compound, space group, case, functional, remark, result, measured
orthorhombic LaGaO3, Pnma, "Y substituting for La, 1 in 8", r2SCAN, -, calculated largest energy gap near the Fermi level 4.418 eV; calculated energy separation between the highest filled and lowest empty states 4.418 eV, undoped LaGaO3 (Pnma): band gap 4.4 eV
Cd2Zn4S5Se, R3m, "In_Zn center (site 1 of 4), sublattice concentration 1/16", PBEsol, -, calculated largest energy gap near the Fermi level 0.435 eV; calculated energy separation between the highest filled and lowest empty states 0.000 eV, -
Rb2PdCl3I, Amm2, "neutral Va_Rb center, 28-atom host supercell", PBE0, -, calculated largest energy gap near the Fermi level 1.635 eV; calculated energy separation between the highest filled and lowest empty states 1.597 eV; M_tot per cell 1 μ_B; largest local spin magnetic moment μ_spin 0.319 μ_B, -
YSc4In2N7, C2/m, "Lu_Sc center (site 1 of 2), 25% Lu substitution", HSE06, -, calculated largest energy gap near the Fermi level 1.943 eV; calculated energy separation between the highest filled and lowest empty states 1.943 eV, -
CdHgZn2S4, P-42m, "neutral Va_Cd center, 32-atom host supercell", WC, "doubtful: the moment doesn't fit the electron count, so bands are partly filled on this k-mesh", calculated largest energy gap near the Fermi level 1.099 eV; calculated energy separation between the highest filled and lowest empty states 0.000 eV, -
BaBiO3 (barium bismuthate), R3, "P_Bi center (site 2 of 2), sublattice concentration 1/8", LDA, -, calculated largest energy gap near the Fermi level 1.725 eV; calculated energy separation between the highest filled and lowest empty states 1.725 eV, -
BiTaO4, P-1, "Gd substituting for Ta (site 1 of 2), 1 in 4", HISS, doubtful, calculated largest energy gap near the Fermi level 2.616 eV, "undoped BiTaO4 (P-1): band gap 2.77 eV (powder, UV-visible diffuse reflectance)"
BaCoP2O7, P-1, -, B3PW91, -, calculated largest energy gap near the Fermi level 4.760 eV; calculated energy separation between the highest filled and lowest empty states 4.760 eV; largest local spin magnetic moment μ_spin 2.726 μ_B, -
Cu2ZnSiS2Te2, Fmm2, "Cl_S center, sublattice concentration 1/8", PBEsol, doubtful, calculated largest energy gap near the Fermi level 0.360 eV, -
LiNbO3-type ZnTiO3, R3c, -, HSE06, -, calculated largest energy gap near the Fermi level 4.487 eV; calculated energy separation between the highest filled and lowest empty states 4.487 eV, ZnTiO3 (R-3): band gap 3.1 eV
In7GaP4As4, Pmm2, "neutral P_As center (next to 4 In), 32-atom host supercell", CAM-B3LYP, -, calculated largest energy gap near the Fermi level 3.463 eV; calculated energy separation between the highest filled and lowest empty states 3.463 eV, -
Ag3NO3Se, R3c, "P_Se center, sublattice concentration 1/4", HSE06, -, calculated largest energy gap near the Fermi level 1.500 eV; calculated energy separation between the highest filled and lowest empty states 0.000 eV; M_tot per cell 1 μ_B; largest local spin magnetic moment μ_spin 0.296 μ_B, -
Cd5ZnSe5Te, P3, "neutral Va_Cd center (site 1 of 3), 36-atom host supercell", TASK, -, calculated largest energy gap near the Fermi level 2.042 eV; calculated energy separation between the highest filled and lowest empty states 0.000 eV, -
K2CdAsH, P2_1/m, "In_Cd center, sublattice concentration 1/8", OFR2, -, calculated largest energy gap near the Fermi level 1.067 eV; calculated energy separation between the highest filled and lowest empty states 0.000 eV, -
Sc2InAl2N5, I4mm, "Zr substituting for Sc (site 2 of 2), 1 in 10", RS-DDH, -, calculated largest energy gap near the Fermi level 0.703 eV; calculated energy separation between the highest filled and lowest empty states 0.000 eV, -
CsRbHgTe, F-43m, "neutral Te_Hg center, 32-atom host supercell", DD-RSH-CAM, -, calculated largest energy gap near the Fermi level 1.762 eV; M_tot per cell 2 μ_B; largest local spin magnetic moment μ_spin 0.924 μ_B, -